Simulation summary

We ran r2SCAN on tetragonal Mg₄Rh₃Zn [I4/mmm, no. 139] and found that its bulk modulus is 110 GPa.
When the (100) face of orthorhombic LaYO₃ is calculated with r2SCAN+rVV10, the surface energy is 1.29 J/m².
We ran r2SCAN+D4 on tetragonal ZrTe [P4/nmm, no. 129] and found that its net magnetic moment is 0.00 μB per atom.
We ran r2SCAN+rVV10 on the (012) face of monoclinic SiC₆P₂H₁₈Cl₄ [P2₁/c, no. 14] and found that its surface energy is 0.14 J/m².
When langbeinite-type Cs₂Mg₂W₃O₁₂ is calculated with a hybrid's calculation of manganese's light (HSE06 ΔSCF on r2SCAN+U's structure, scaled to measurement), the energy of Mn²⁺'s emission is 1.875 eV.
We ran HSE06 on Bi2SiO5 [Cmc21] and found that its calculated band gap is 4.04 eV.
We ran the study of a defect (r2SCAN, against HSE06's band edges, with one trapped carrier's self-interaction removed) on a zinc-on-gallium substitution in trigonal GaGeO₃ [P-31m, no. 162] and found that its defect's formation energy in mid-gap, under the growth that favours it is 1.82 eV.
We ran r2SCAN on Fe2Co5Ge [Pbam] and found that its formation energy is -0.06 eV per atom.
We ran r2SCAN+rVV10 on cubic RbK₂BiSe₃ [P2₁3, no. 198] and found that its density is 4.26 g/cm³, its energy above competing phases is -13 meV/atom and its cohesive energy is 3.03 eV/atom.
When monoclinic Cd₂Sn₂AsP₃ [C2, no. 5] is calculated with DD-r2SCANH with spin-orbit coupling, the excess of the least direct gap over the band gap by DD-r2SCANH is 0.00 eV.
When orthorhombic NaTbZnSe₃ [Cmcm, no. 63] is calculated with r2SCAN+rVV10, the shear modulus is 16 GPa and the Young's modulus is 42 GPa.
When the (001) face of orthorhombic Mn₃Sn₂ [Pnma, no. 62] is calculated with r2SCAN, the work function is 4.25 eV.